First-principles data

- cubic Bi12SiO20 in I23: GW (G0W0@r²SCAN) calculated min. direct gap 4.14 eV, quasiparticle residue at the top of the valence band 0.76, Z factor at the conduction band edge 0.82, calculated E_g (with SOC) 3.48 eV, calculated SOC-corrected minimum direct gap 3.73 eV; vs experiment: band gap 3.25 eV (sillenite, single crystal)
- K2GeCl4F2 in C2/m: DFT-HSE06 calculated min. direct gap 4.56 eV, calculated E_g (with SOC) 4.56 eV
- monoclinic Sn2Zn2NaCs3 in Pm: DFT-HSE06 calculated min. direct gap 0.62 eV, calculated E_g (with SOC) 0.57 eV, calculated SOC-corrected minimum direct gap 0.62 eV
- hexagonal ReRb3F8 in P63mc: DFT-r2SCAN calculated min. direct gap 2.64 eV, calculated E_g (with SOC) 2.03 eV
- monoclinic OsY2LiO6 in P21/c: DFT-HSE06 calculated min. direct gap 2.45 eV
- monoclinic Cu2BaCs2H6 in C2/m: DFT-HSE06 calculated min. direct gap 2.40 eV, calculated E_g (with SOC) 2.38 eV
- RaLa2ZnO5 in I4/mcm: DFT-HSE06 calculated min. direct gap 4.93 eV, calculated E_g (with SOC) 4.59 eV, calculated SOC-corrected minimum direct gap 4.91 eV
- trigonal SnLi2Cl6 in P-31m: DFT-HSE06 calculated min. direct gap 4.32 eV, calculated E_g (with SOC) 4.31 eV, calculated SOC-corrected minimum direct gap 4.31 eV
- Fr2SiO2(OH)2 in P-1: DFT-r2SCAN calculated min. direct gap 4.24 eV, calculated E_g (with SOC) 4.16 eV, calculated SOC-corrected minimum direct gap 4.23 eV
- AgZn2GaSe4 in I-42m: GW (G0W0@r²SCAN) calculated min. direct gap 1.99 eV, quasiparticle residue at the top of the valence band 0.77, Z factor at the conduction band edge 0.80, calculated E_g (with SOC) 1.91 eV, calculated SOC-corrected minimum direct gap 1.91 eV
- orthorhombic Sr4SbBr5 in Immm: DFT-HSE06 calculated min. direct gap 2.07 eV, calculated E_g (with SOC) 1.99 eV, calculated SOC-corrected minimum direct gap 1.99 eV
- monoclinic MnBa2I6 in P21/c: r²SCAN+U+rVV10 calculated min. direct gap 3.49 eV, calculated E_g (with SOC) 3.26 eV
- trigonal NiGeF6 in P-31c: r²SCAN+U calculated min. direct gap 5.27 eV
- C2H8Cl3MnN in P21/c: DFT-HSE06 calculated min. direct gap 5.58 eV
- orthorhombic ZrNaCsTe3 in Cmcm: r²SCAN+rVV10 calculated min. direct gap 1.20 eV, calculated E_g (with SOC) 1.08 eV
- orthorhombic MnCs3O4 in Imm2: r²SCAN+U calculated min. direct gap 2.37 eV
- monoclinic CeLa2Cs2Se6 in C2/m: DFT-HSE06 calculated min. direct gap 2.17 eV, calculated E_g (with SOC) 2.07 eV
- monoclinic Ga3AsTe2Se in Cm: DFT-HSE06 calculated min. direct gap 1.39 eV, calculated E_g (with SOC) 1.28 eV, calculated SOC-corrected minimum direct gap 1.28 eV
- tetragonal In2CdPbBr6 in P4mm: DFT-HSE06 calculated min. direct gap 3.42 eV, calculated E_g (with SOC) 2.54 eV, calculated SOC-corrected minimum direct gap 2.95 eV
- triclinic MgV3S6O24 in P1: r²SCAN+U calculated min. direct gap 0.65 eV
- A-type Ho2O3: DFT-HSE06 (remark: 4f levels left out) calculated min. direct gap 5.93 eV; vs experiment: Ho2O3 (Ia-3): band gap 5.42 eV
- triclinic C7H12Cl2O in P-1: DFT-HSE06 calculated min. direct gap 5.54 eV, calculated E_g (with SOC) 5.49 eV
- Fe2(HPO3)F2 in Pnma: r²SCAN+U calculated min. direct gap 3.38 eV
- tetragonal BeCaCl4 in I41/amd: DFT-r2SCAN calculated min. direct gap 6.62 eV
- cubic Cu7LaO12 in Im-3: DFT-HSE06 calculated min. direct gap 1.94 eV
- orthorhombic BaLiSbS3 in Pbam: DFT-HSE06 calculated min. direct gap 2.79 eV, calculated E_g (with SOC) 2.70 eV, calculated SOC-corrected minimum direct gap 2.76 eV
- hexagonal GaMnSm3S7 in P63: DFT-HSE06 (remark: 4f levels left out) calculated min. direct gap 2.93 eV
- orthorhombic SnInBr2Cl in Imm2: DFT-HSE06 calculated min. direct gap 1.09 eV
- triclinic C16H12BF4FeNO2 in P-1: DFT-HSE06 calculated min. direct gap 3.79 eV, calculated E_g (with SOC) 3.76 eV
- B-type Gd2O3: DFT-HSE06 calculated min. direct gap 5.29 eV; vs experiment: optical gap 5.1 eV (roughly, at an unstated temperature, by electron energy-loss spectroscopy, on a thinned polycrystal)
- Mg2OsH4 in Cmcm: DFT-HSE06 calculated min. direct gap 3.01 eV, calculated E_g (with SOC) 2.22 eV, calculated SOC-corrected minimum direct gap 2.79 eV
- trigonal TlKSeO3 in P-3m1: DFT-r2SCAN calculated min. direct gap 3.46 eV, calculated E_g (with SOC) 3.24 eV